Calculated properties

Calculations on tetragonal Ba2IrO4 (space group I4/mmm) (-0.8% biaxial strain in the (100) plane) with HSE06 hybrid DFT yield a calculated band-gap energy of 0.00 eV. When Ba2IrO4 (I4/mmm) is measured, the band gap is 0.11 eV (film, 295 K, optical absorption edge).